r²SCAN+rVV10 predicts that ordered MgTe₀.₅Se₀.₅ (R3m) has a volume per atom of 29.6 A^3/atom. r²SCAN+rVV10 gives Zn₂Na₄K₂O₅ (P4₂/mnm) a volume per atom of 15.8 A^3/atom. r2SCAN gives Pb₁₃Ir₄Sr₃ (Pm3̄n) a volume per atom of 26.6 A^3/atom. r²SCAN+rVV10 gives ordered BeTe₀.₅S₀.₅ (I4̄2d) a volume per atom of 18.0 A^3/atom. r²SCAN+rVV10 predicts that ZnCuKTe₂ (Cm) has a volume per atom of 26.6 A^3/atom. r2SCAN gives MgSnO3 (R3c) a volume per atom of 11.1 A^3/atom. r2SCAN predicts that Pt₄Lu₅ (Pnma) has a volume per atom of 21.5 A^3/atom. r2SCAN predicts that AuY₂P (Cmcm) has a volume per atom of 23.7 A^3/atom. r2SCAN predicts that CuAsSe (Pbcn) has a volume per atom of 21.4 A^3/atom. As measured, it has a volume of 21.29 Å³/atom (diffraction). r²SCAN+rVV10 gives AlCuTeS (Cc) a volume per atom of 22.2 A^3/atom. r2SCAN gives Nb₂Mg₂O₇ (P2₁/c) a volume per atom of 11.3 A^3/atom. r²SCAN+U predicts that V₄Zn₂O₉ (C2/c) has a volume per atom of 10.3 A^3/atom. HSE06 predicts that cubic Mg₂Ge has a volume per atom of 21.6 A^3/atom. r2SCAN gives V₃LaO₉ (P2₁/m) a volume per atom of 13.3 A^3/atom. r2SCAN gives AlW₂ (I4/mmm) a volume per atom of 15.6 A^3/atom. r²SCAN+rVV10 predicts that Bi₅LaO₉ (Cm) has a volume per atom of 16.5 A^3/atom.